lithium potassium rubidium fluoride (LiK2Rb2F5) (space group #12) by r²SCAN (remark: without LO-TO splitting) → highest zone-center phonon frequency 381 cm⁻¹
indium gold bismuth antimonide (In4Au4BiSb3) (space group #215), on the lattice of In4Ni4BiSb3 by MACE-MPA-0 (machine-learned potential) (remark: without LO-TO splitting) → highest zone-center phonon frequency 206 cm⁻¹
strontium hexafluorozirconate (space group #67), on the lattice of BaZrF6 by r²SCAN (remark: without LO-TO splitting) → highest zone-center phonon frequency 524 cm⁻¹
ilmenite-type lithium niobate, -2% biaxial strain in the (11-20) plane by HSE06 (remark: without LO-TO splitting) → highest zone-center phonon frequency 815 cm⁻¹ [observed: unstrained LiNbO3 (R-3): highest zone-centre phonon 738 cm⁻¹ (powder, Raman scattering)]
Ti2Au2CuZnAl2 (space group #115) by PBEsol (remark: without LO-TO splitting) → highest zone-center phonon frequency 287 cm⁻¹
NbRh intermetallic (space group #123), +0.8% biaxial strain in the (100) plane by SevenNet-l3i5 (machine-learned potential) (remark: without LO-TO splitting) → highest zone-center phonon frequency 158 cm⁻¹
potassium lithium zirconium fluoride (KLiZrF6) (space group #149) by PBEsol (remark: without LO-TO splitting) → highest zone-center phonon frequency 569 cm⁻¹
hafnium cobalt nickel silicide (HfCoNiSi3) (space group #160) by r²SCAN (remark: without LO-TO splitting) → highest zone-center phonon frequency 348 cm⁻¹
TiAuGa2 intermetallic (space group #123) by HSE06 (remark: without LO-TO splitting) → highest zone-center phonon frequency 253 cm⁻¹
In4GaPAs4 (space group Imm2), -1.6% uniaxial strain along [010] by BEEF-vdW (remark: without LO-TO splitting) → highest zone-center phonon frequency 301 cm⁻¹
Pt6SiGe3 (space group #12), +0.8% uniaxial strain along [100] by PET-OMAD-S (machine-learned potential) (remark: without LO-TO splitting) → highest zone-center phonon frequency 284 cm⁻¹
magnesium mercury sulfide (MgHg2S3) (space group #71) by PBEsol (remark: without LO-TO splitting) → highest zone-center phonon frequency 256 cm⁻¹
Hg5S3Te2 (space group I-4m2), on the lattice of Cd5S3Te2 by r²SCAN (remark: without LO-TO splitting) → highest zone-center phonon frequency 251 cm⁻¹
BeZnGe2N4 (space group #82), at 4.5 GPa by r²SCAN (remark: without LO-TO splitting) → highest zone-center phonon frequency 784 cm⁻¹
MgLaAu2Zn2 (space group P-3m1) by PBEsol (remark: without LO-TO splitting) → highest zone-center phonon frequency 216 cm⁻¹
HfTiSe2Te2 (space group #10) by rVV10 (remark: without LO-TO splitting) → highest zone-center phonon frequency 231 cm⁻¹
ScIn3AlN5 (space group R3m) by r²SCAN (remark: without LO-TO splitting) → highest zone-center phonon frequency 746 cm⁻¹
Pt2SSe2Te (space group #156) by optB88-vdW (remark: without LO-TO splitting) → highest zone-center phonon frequency 296 cm⁻¹
Sc2GeSb (space group #166), on the lattice of Sc2SnSb by PBEsol (remark: without LO-TO splitting) → highest zone-center phonon frequency 223 cm⁻¹
CdAlPSe (space group #160) by PBEsol (remark: without LO-TO splitting) → highest zone-center phonon frequency 404 cm⁻¹
Pb3SnS2Se2 (space group Cmmm) by r²SCAN (remark: without LO-TO splitting) → highest zone-center phonon frequency 216 cm⁻¹
Bi2Se5 (space group C2/m) by LDA (remark: without LO-TO splitting) → highest zone-center phonon frequency 193 cm⁻¹
AlNi intermetallic (space group #166) by r²SCAN (remark: without LO-TO splitting) → highest zone-center phonon frequency 357 cm⁻¹
AsSeBr (space group #11) by PET-MAD-S 1.6+D3(BJ) (machine-learned potential) (remark: without LO-TO splitting) → highest zone-center phonon frequency 251 cm⁻¹
boron monoselenide (space group #166), +1.6% biaxial strain in the (0001) plane, other dimensions held by rev-vdW-DF2 (remark: doubtful: a control may not isolate what it is meant to, or may not be quite as described; without LO-TO splitting) → highest zone-center phonon frequency 1023 cm⁻¹
silver hexafluoroantimonate (space group #148), at 6 GPa by HISS (remark: without LO-TO splitting) → highest zone-center phonon frequency 693 cm⁻¹
wakefieldite (yttrium orthovanadate), +1.5% uniaxial strain along [001] by r²SCAN (remark: without LO-TO splitting) → highest zone-center phonon frequency 910 cm⁻¹ [observed: unstrained YVO4 (I41/amd): highest zone-centre phonon 890 cm⁻¹ (spontaneous Raman)]
tantalum bismuth oxide (TaBiO5) (space group #15), on the lattice of VBiO5 by PBEsol (remark: without LO-TO splitting) → highest zone-center phonon frequency 917 cm⁻¹
CsRbHOCl (space group P1) by PBEsol (remark: without LO-TO splitting) → highest zone-center phonon frequency 3645 cm⁻¹
Y3SbSe2 (space group Immm) by HSE06 (remark: without LO-TO splitting) → highest zone-center phonon frequency 221 cm⁻¹
Ca3Cu2Zn2P4 (space group P-3m1) by HSE06 (remark: without LO-TO splitting) → highest zone-center phonon frequency 319 cm⁻¹
indium gallium aluminum arsenide (InGa2AlAs4) (space group #38), -1% uniaxial strain along [100] by PBEsol (remark: without LO-TO splitting) → highest zone-center phonon frequency 351 cm⁻¹